Na2MoO4 (Fd-3m)
functional: r2SCAN
V/N: 13.2 A^3/atom
measured: volume = 13.50 Å³/atom (298 K, diffraction)

tetragonal Zr$_4$CuGe(1 0 0) surface (#124)
functional: r2SCAN
WF: 3.60 eV

hexagonal Al$_7$C$_3$N$_3$ (#186), H interstitial ($\mathrm{H_{i}}$)
functional: r2SCAN
H binding energy (one added atom): 0.22 eV
relaxation volume of one H interstitial: 1.1 Å3
Δμ$_{tot}$ of the cell upon incorporation of a single H atom: 0.00 μB

trigonal Cs$_3$Tl(TeO$_3$)$_2$ (#147)
functional: HSE06
V/N: 26.1 A^3/atom